TiVO4 (space group Cmmm) was studied in DFT-HSE06, where its largest single-site spin moment (m_max) equals 0.793 μB.
HgMnTe2 (space group P-4m2) was studied in WC (remark: not the ground state), where its largest single-site spin moment (m_max) equals 4.270 μB.
Within DFT-r2SCAN, RbTl7Mn2O6 (space group C2/m) is found to have a largest single-site spin moment (m_max) of 4.270 μB.
Within DFT-PBEsol, KCr3O8 (space group C2/m) (-1% uniaxial strain along [001]) is found to have a largest single-site spin moment (m_max) of 2.395 μB, a total energy per atom referenced to zero strain of 0.299 meV per atom and a stress along the uniaxial loading direction (positive for tension) of -0.366 GPa.
Within DFT-r2SCAN, Na5VO5 (space group C2/c) is found to have a largest single-site spin moment (m_max) of 0.000 μB.
Within PW91, cubic perovskite KCoF3 (remark: not the ground state) is found to have a largest single-site spin moment (m_max) of 2.525 μB. As measured, KCoF3 (Pm-3m) has an ordered moment of 3.3 μB (perovskite, for Co).
Within DFT-r2SCAN, K2Co3TiF12 (space group R-3m) is found to have a largest single-site spin moment (m_max) of 2.770 μB.
MnP-type FeAs (+1.6% biaxial strain in the (001) plane, other dimensions held) was studied in DFT-PBEsol, where its largest single-site spin moment (m_max) equals 1.041 μB and its average in-plane stress (σxx + σyy)/2 (tensile > 0) equals 5.828 GPa. In experiments on unstrained FeAs (MnP type, Pnma), the ordered moment is 0.5 μB (for Fe, double helix magnetic order).
Ba3MgMnO6 (space group R-3c) was studied in DFT-r2SCAN, where its largest single-site spin moment (m_max) equals 2.920 μB.
Ba3CaCr4O12 (space group P1) was studied in PBE+U, where its largest single-site spin moment (m_max) equals 2.140 μB.
KMn3F7 (space group Imma) was studied in PBE+U, where its largest single-site spin moment (m_max) equals 4.680 μB.
Co3Fe (space group Pm-3m) was studied in DFT-PBEsol, where its largest single-site spin moment (m_max) equals 2.484 μB.
Fe3Co2Ni (space group P4/mmm) was studied in DFT-PBE, where its largest single-site spin moment (m_max) equals 2.711 μB.
Within vdW-DF-cx, LuVHg (space group Fmm2) (-1% biaxial strain in the (010) plane) is found to have a largest single-site spin moment (m_max) of 2.686 μB.
CsRb3Fe2O5 (space group C2/c) was studied in PBE+U, where its largest single-site spin moment (m_max) equals 4.110 μB.
calcite-type FeCO3 (spins alternating (10-10) planes) was studied in DFT-r2SCAN, where its largest single-site spin moment (m_max) equals 3.433 μB. Experimentally, FeCO3 (calcite type, R-3c) has an ordered moment of 5 μB (for Fe, neutron diffraction).
Ba3MnNiO6 (space group C2/c) was studied in DFT-r2SCAN, where its largest single-site spin moment (m_max) equals 3.680 μB.
Ba6MnCo3O12 (space group C2) was studied in DFT-r2SCAN, where its largest single-site spin moment (m_max) equals 3.230 μB.
Within DFT-PBE, α-MnTe (+2.4% biaxial strain in the (0001) plane) is found to have a largest single-site spin moment (m_max) of 4.026 μB, a total energy per atom referenced to zero strain of 6.110 meV per atom and an average in-plane stress (σxx + σyy)/2 (tensile > 0) of 1.760 GPa. Experiment gives unstrained MnTe (NiAs type, P63/mmc) an ordered moment of 5 μB (for Mn).
LiNbO3-type NiTiO3 (+1% biaxial strain in the (0001) plane) was studied in DFT-PBE, where its largest single-site spin moment (m_max) equals 1.440 μB, its total energy per atom referenced to zero strain equals 1.677 meV per atom and its average in-plane stress (σxx + σyy)/2 (tensile > 0) equals 2.871 GPa. Measurements on unstrained NiTiO3 (R-3) find an ordered moment of 2.3 μB (for Ni, neutron diffraction).
Within DFT-PBE, LuNiGe (space group Pnma) is found to have a largest single-site spin moment (m_max) of 0.000 μB.
Within DFT-r2SCAN, K2NaCr8O17 (space group Cm) is found to have a largest single-site spin moment (m_max) of 2.630 μB.
NdBO3 (space group Pnma) (at 3 GPa) was studied in HSEsol, where its largest single-site spin moment (m_max) equals 2.897 μB.
GdYbAl2O6 (space group P-3m1) was studied in DFT-PBEsol (remark: 4f moments left out), where its largest single-site spin moment (m_max) equals 6.767 μB.
Within HSEsol, VNbO4 (space group I-4m2) (spins alternating (001) planes) is found to have a largest single-site spin moment (m_max) of 1.522 μB.
Within DFT-r2SCAN, Ni3TlO4 (space group I4/m) is found to have a largest single-site spin moment (m_max) of 0.010 μB.
BaV2Sb2O7 (space group R32) was studied in DFT-r2SCAN, where its largest single-site spin moment (m_max) equals 1.740 μB.
Within DFT-PBEsol, Ti2RuAlO6 (space group C2/m) (at 12 GPa) (remark: doubtful) is found to have a largest single-site spin moment (m_max) of 0.852 μB.
Within r2SCAN+rVV10, MnSO4 (space group Cmcm) (spins alternating (001) planes) is found to have a largest single-site spin moment (m_max) of 4.587 μB. As measured, MnSO4 (orthorhombic, Cmcm) has an ordered moment of 4.8 μB (for Mn, 4.2 K).
MnPS3 (space group C2/m) was studied in DFT-PBE (remark: not the ground state), where its largest single-site spin moment (m_max) equals 4.615 μB. Experimentally, it has an ordered moment of 4.43 μB (for Mn, by neutron diffraction).
Within HSEsol, ordered TiCl1.5I1.5 (space group Pm) is found to have a largest single-site spin moment (m_max) of 0.000 μB.
Co2AgF6 (space group P42/mnm) was studied in DFT-r2SCAN, where its largest single-site spin moment (m_max) equals 2.940 μB.